DFT results

Q: What does r2SCAN give for Ag2HfO3 (space group R3c, #161)?
A: The heat of formation is -1.94 eV atom⁻¹.

Q: What does r2SCAN give for Ba3La2Sb4 (space group P21/m, #11)?
A: The net magnetization is 0.00 Bohr magnetons per atom.

Q: What does r2SCAN give for Ba2Nb5O9 (space group P4/mmm, #123)?
A: The incompressibility is 194 GPa.

Q: What does HSE06 give for CoGa2O6Pt (space group Ibca, #73)?
A: The computed minimum direct band gap is 2.69 eV and the crystallographic density Dx is 7.85 g/cc.

Q: What does PBEsol give for H2HfN4Ta2 (space group R-3m, #166)?
A: The mean atomic volume is 9.6 Å^3/atom.

Task: estimate the r2SCAN result for TiCr2 (space group Fd-3m).
Answer: mean atomic volume 13.2 Å^3/atom
When TiCr2 (P63/mmc) is measured, the volume is 14.05 Å³/atom (diffraction).

Task: estimate the r2SCAN+DMFT at 600 K, paramagnetic result for calcite-type VBO3 (space group R-3c) (double counting: following, kelvin: 600).
Answer: largest PM-state long-lived site magnetic moment along one axis calculated with DMFT 1.98 μB and largest single-axis instantaneous local moment from dynamical mean-field theory 2.15 μB

Q: What does r2SCAN give for BaHfWO6 (space group P212121)?
A: The crystallographic density Dx is 7.68 g/cc, the formation energy with respect to competing phases is 44 meV atom⁻¹ and the cohesive energy per atom is 6.85 eV atom⁻¹.

Task: estimate the r2SCAN+U result for Ni2CoMoO6 (space group C2/m).
Answer: crystallographic density Dx 5.59 g/cc and formation energy with respect to competing phases 128 meV atom⁻¹

Task: estimate the r2SCAN+rVV10 result for Rh2S5Zr (space group P-3m1, #164).
Answer: computed minimum direct band gap 1.03 eV

Task: estimate the r2SCAN+rVV10 result for Sr2PdO3 (space group Immm).
Answer: elastic shear modulus 66 GPa and modulus of elasticity 165 GPa

Task: estimate the r2SCAN result for the (21-30) facet of BFeRu2 (space group P63/mmc, #194).
Answer: work function Φ 4.26 eV

Task: estimate the r2SCAN result for Al3B2 (space group R-3m).
Answer: mean atomic volume 11.8 Å^3/atom

Q: What does r2SCAN give for Sc2Rh5AlB2 (space group P4/mbm)?
A: The crystallographic density Dx is 8.29 g/cc, the formation energy with respect to competing phases is -85 meV atom⁻¹, the cohesive energy per atom is 6.14 eV atom⁻¹ and the total density of states (TDOS) at EF is 0.25 per eV per atom.

Task: estimate the r2SCAN+rVV10 result for FeCN3H6S2 (space group P21/c, #14).
Answer: net magnetization 0.00 Bohr magnetons per atom

Q: What does r2SCAN give for Ba3O4 (space group C2/m, #12)?
A: The mean atomic volume is 19.4 Å^3/atom.